Calculated properties

PBEsol on HSE06 bands + spin-orbit coupling predicts that zinc-blende MgSe in F-43m (-2.4% biaxial strain in the (111) plane) has an electron mobility at 300 K (mean over directions) of 319.9 cm²/(V s), an electron mobility at 300 K (in the strained plane, on average) of 307.1 cm²/(V s), an electron mobility at 300 K (normal to the strained plane) of 345.6 cm²/(V s), a hole mobility at 300 K (mean over directions) of 28.52 cm²/(V s), a hole mobility at 300 K (in the strained plane, on average) of 38.21 cm²/(V s) and a hole mobility at 300 K (normal to the strained plane) of 9.127 cm²/(V s). PBEsol gives InS<sub>4</sub>Sb in C2/m, #12 (remark: without LO-TO splitting) a highest zone-center phonon frequency of 334 cm⁻¹. HSE06 predicts that MgOSc<sub>3</sub> in Pm-3m, #221 (sheared by +4.5% between the [110] and [001] axes) (remark: without LO-TO splitting) has a highest zone-center phonon frequency of 407 cm⁻¹. HSE06 gives Pt<sub>4</sub>Zn in I4/m, #87 (remark: without LO-TO splitting) a highest zone-center phonon frequency of 178 cm⁻¹. vdW-DF3-opt2 gives MoS<sub>2</sub>Se<sub>2</sub>Sn in P-6m2, #187 a formation energy of -0.42 eV per atom. r2SCAN+D3(BJ)-ATM gives Cl<sub>6</sub>Fr<sub>2</sub>GaNa in Fm-3m, #225 a volume of 28.0 Å³ per atom. As measured, Ru (P63/mmc) has a volume of 13.57 Å³/atom (diffraction). GFN1-xTB (tight binding) gives Ru in Im-3m, #229 a volume of 15.2 Å³ per atom. SCAN predicts that CMo<sub>2</sub>Si<sub>2</sub>Sr in P4/mmm, #123 (remark: doubtful: it includes the strain energy of another functional's geometry) has a formation energy of -0.29 eV per atom. rigid-ion Morse (force field) gives Mg<sub>5</sub>O<sub>6</sub>Zn in R32, #155 ((0001) plane strained biaxially by +1%) a volume of 11.4 Å³ per atom. r2SCAN+D3(BJ) predicts that Ca<sub>5</sub>O<sub>6</sub>V in C2/m, #12 (-1% axial strain in the [010] direction) (remark: not the ground state) has a net magnetic moment of 0.25 μB per atom. LDA predicts that F<sub>6</sub>KLi<sub>5</sub> in C2/m, #12 has a mean electron effective mass of 0.75 electron masses. r2SCAN predicts that BY in P2<sub>1</sub>/m, #11 has a lattice constant a of 3.565 Å, a lattice constant b of 3.192 Å, a lattice constant c of 6.734 Å, a density of 4.481 g/cm³, a mean distance to the nearest neighbour of 2.159 Å and a mean distance from Y to its 6 nearest neighbours of 2.692 Å. rVV10 gives AsBa<sub>2</sub>OS<sub>5</sub>Sc in I4mm, #107 (remark: doubtful: it includes the strain energy of another functional's geometry) a formation energy of -1.56 eV per atom. HSE06 predicts that Ag4SiGeSe6 in Cm has a theoretical band gap of 0.22 eV. PET-OMAD-S (machine-learned potential) predicts that SrCa4CdSe6 in C2/m has a formation energy of -1.77 eV per atom. HSE06 gives AlAsGa<sub>4</sub>P<sub>4</sub> in I-4m2, #119 a volume of 20.9 Å³ per atom.